DFT results

Cu10AuAg5 in Immm was studied in r2SCAN meta-GGA, where its volume per atom equals 13.7 Å3/atom.
tetragonal InAgSe2 was studied in r2SCAN meta-GGA, where its calculated largest gap near EF equals 0.373 eV and its calculated highest occupied to lowest unoccupied eigenvalue gap equals 0.373 eV. As measured, InAgSe2 (I-42d) has a band gap of 1.2 eV (chalcopyrite, 298 K).
Within r2SCAN meta-GGA, Sr substituting for La in tetragonal VLaO4 (1 of 6 replaced) is found to have a total spin moment ms of the cell of 1 Bohr magnetons and a maximum local spin moment of 0.072 Bohr magnetons.
I substituting for S in GeS2 in P4_2/nmc (1 of 16 replaced) was studied in r²SCAN+D3(BJ), where its substitutional energy equals 1.59 eV.
Hf4CaS8 in R-3m was studied in r2SCAN meta-GGA, where its unit cell dimension a equals 7.224 angstrom and its lattice parameter c equals 19.97 angstrom.
Within TASK, LaCsTe2 in R3m is found to have a calculated largest gap near EF of 2.985 eV and a calculated highest occupied to lowest unoccupied eigenvalue gap of 2.985 eV.
Within SevenNet-l3i5 (machine-learned potential), AlRu2Ta3 in P4/mmm is found to have an incompressibility of 194 GPa.
Within HSE06 hybrid DFT, an AlZn2Pd5(1 0 0) slab in I4/mmm (6.0 Å thick layer) is found to have an E_vac − EF of 4.51 eV.
Within HSE06 hybrid DFT, the (110) surface of CsYHgSe3 in Cmcm (8.1 Å film) is found to have a calculated VBM–CBM gap of 3.13 eV. Experimentally, bulk CsYHgSe3 (Cmcm) has a band gap of 2.54 eV (single crystal, (001) face, single-crystal optical absorption).
Within r2SCAN meta-GGA, Ru substituting for Bi in Bi2SrO6 in P-31m (1 of 6 replaced) is found to have a total spin moment ms of the cell of 3 Bohr magnetons.
Within SOGGA, a Co3Fe2Mn(0 1 0) slab in Cmmm (6.0 Å thick layer) is found to have a mean density of states in a window of roughly ±0.2 eV centred on EF of 1.127 states/eV per atom, an electron spin polarization in an energy window around EF of -23.52 % and a maximum local spin moment of 2.752 Bohr magnetons.
Within HSE06 hybrid DFT, a NiSrSi3(1 0 0) slab in I4mm (10.4 Å thick layer) is found to have a calculated VBM–CBM gap of 0.00 eV.
NaBGeO4 in I-4 was studied in SevenNet-0 (machine-learned potential), where its volume per atom equals 11.8 Å3/atom.
Sn substituting for S in B3 BeS (1 of 16 replaced) was studied in PBEsol+SOC (remark: doubtful: the moment doesn't fit the electron count, so bands are partly filled on this k-mesh), where its total spin moment ms of the cell equals 1.877 Bohr magnetons, its maximum local spin moment equals 0.537 Bohr magnetons and its largest magnitude of the atomic orbital moment μL equals 0.220 Bohr magnetons.
Within DFT-LDA, a PdTiGe(11-20) slab in P6_3mc (8.4 Å thick layer) (remark: doubtful: it includes the strain energy of another functional's geometry) is found to have a γ_surf of 2.06 J/m².
A neutral vacant Ru site (site 1 of 3) in Ga4CoRu3La2 in P-4m2 (supercell size: 30 atoms) was studied in r2SCAN meta-GGA, where its mean density of states in a window of roughly ±0.4 eV centred on EF equals 0.680 states/eV per atom.
Within r2SCAN meta-GGA, a neutral C interstitial in Mo7Ag in P4/mmm (32-atom cell, Mo-rich) is found to have a defect formation energy of 0.82 eV.
The (11-20) surface of IrB in P-6m2 (4.5 Å film) was studied in SOGGA, where its mean density of states in a window of roughly ±0.2 eV centred on EF equals 0.630 states/eV per atom.
Within HISS, Al substituting for Ge in GaGe2Bi in I-42d (1 in 16) is found to have a mean density of states in a window of roughly ±0.4 eV centred on EF of 0.114 states/eV per atom.
Within r²SCAN+D4, the (010) surface of La6SbBi5 in C2/m (20.8 Å film) is found to have an E_vac − EF of 3.58 eV.
The neutral Nb self-interstitial in Nb3Ta2C4 in C2/m (27-atom supercell, referenced to the pure elements) was studied in DFT (PBEsol), where its defect formation energy equals 7.17 eV.
Bi substituting for Sn in Sn3Pd2RhY3 in P31m (1 of 9 replaced) was studied in mBEEF (remark: doubtful: it includes the strain energy of another functional's geometry), where its substitutional energy equals 0.33 eV.
Within r2SCAN meta-GGA, a TaCrC2(1 1 0) slab in P4/mmm (8.6 Å thick layer) (remark: doubtful) is found to have a net magnetization of 0.58 μB per atom.
Within HSE06 hybrid DFT, a neutral Ni interstitial in PdNiIn4 in Fmmm (24-atom cell) is found to have a mean density of states in a window of roughly ±0.4 eV centred on EF of 0.332 states/eV per atom.